Task: estimate the vdW-DF3-opt1 result for InSe (space group Pnnm) (remark: doubtful: it relaxed to a cell whose proportions differ from the given one's by over 8%).
Answer: cell volume per atom 25.8 Å^3/atom

Q: What does DFT-PBEsol give for Gd4BiSbO4 (space group Pmmn) (2 + 2 superlattice)?
A: The cell volume per atom is 19.9 Å^3/atom.

Q: What does DFT-r2SCAN give for InGaP2 (space group P3m1) (1 + 1 superlattice)?
A: The cell volume per atom is 22.9 Å^3/atom.

Task: estimate the PET-OMat-S (machine-learned potential) result for Ir2SnPb (space group P-6m2).
Answer: cell volume per atom 20.8 Å^3/atom

Task: estimate the DFT-PBEsol result for Ba2BiSbO6 (space group C2/m) (1 + 1 superlattice).
Answer: cell volume per atom 15.6 Å^3/atom
When Ba2BiSbO6 (C2/m) is measured, the volume is 15.54 Å³/atom (diffraction).

Task: estimate the DFT-PBEsol result for Ag2ScInS4 (space group I-4) (1/1 SL).
Answer: cell volume per atom 23.5 Å^3/atom

Task: estimate the PET-OMAD-S (machine-learned potential) result for Hg4SrBiAs (space group R-3m) (2/2 SL).
Answer: cell volume per atom 26.5 Å^3/atom

Task: estimate the DFT-PBEsol result for In4SbAs2P (space group Cm) (1/1 SL).
Answer: cell volume per atom 29.0 Å^3/atom

Q: What does PET-MAD-S 1.6 (machine-learned potential) give for TiAlB4 (space group P6/mmm) (1/1 SL)?
A: The cell volume per atom is 8.4 Å^3/atom.

Q: What does MACE-MPA-0 (machine-learned potential) give for MgNbFe2 (space group Fm-3m)?
A: The cell volume per atom is 14.2 Å^3/atom.

Task: estimate the DFT-r2SCAN result for Co3Ni3Pt2 (space group Pmmn) (2/2 SL).
Answer: cell volume per atom 12.0 Å^3/atom

Q: What does DFT-PBEsol give for bcc Ti?
A: The cell volume per atom is 16.5 Å^3/atom.
Measurements on it find a volume of 17.68 Å³/atom (298 K, diffraction).

Q: What does DFT-PBEsol give for Li2Se2AsPS2 (space group Pm) (3/3 SL)?
A: The cell volume per atom is 19.1 Å^3/atom.

Q: What does DFT-HSE06 give for RbKCdO2 (space group I4mm)?
A: The cell volume per atom is 23.6 Å^3/atom.

Q: What does DFT-PBEsol give for Ti2SnC MAX phase (space group P6_3/mmc)?
A: The cell volume per atom is 14.6 Å^3/atom.

Task: estimate the rSCAN result for LaZrMn4 (space group F-43m) (1/1 SL) (remark: doubtful).
Answer: cell volume per atom 19.6 Å^3/atom

Task: estimate the DFT-PBEsol result for MgCdCo2Ni2In2 (space group P-4m2) (1/1 SL).
Answer: cell volume per atom 14.3 Å^3/atom

Task: estimate the DFT-HSE06 result for LaBrClI (space group Pm) (3 + 3 superlattice).
Answer: cell volume per atom 32.4 Å^3/atom

Task: estimate the BEEF-vdW result for Co2AlGaGe2 (space group Pmc2_1) (1/1 SL).
Answer: cell volume per atom 14.9 Å^3/atom

Q: What does DFT-r2SCAN give for B4 MgS?
A: The cell volume per atom is 22.6 Å^3/atom.
As measured, MgS (Fm-3m) has a volume of 17.61 Å³/atom (diffraction).

Q: What does DFT-PBEsol give for TaNb3Co2Ni2 (space group Cm) (2/2 SL)?
A: The cell volume per atom is 14.0 Å^3/atom.

Task: estimate the DFT-r2SCAN result for Au2InSn (space group P-6m2) (1 + 1 superlattice).
Answer: cell volume per atom 22.5 Å^3/atom

Q: What does SCAN give for cassiterite (SnO2)?
A: The cell volume per atom is 12.1 Å^3/atom.
In the lab, it shows a volume of 11.92 Å³/atom (diffraction).

Q: What does DFT-PBEsol give for Pb2CdSnSe4 (space group P2/m)?
A: The cell volume per atom is 26.3 Å^3/atom.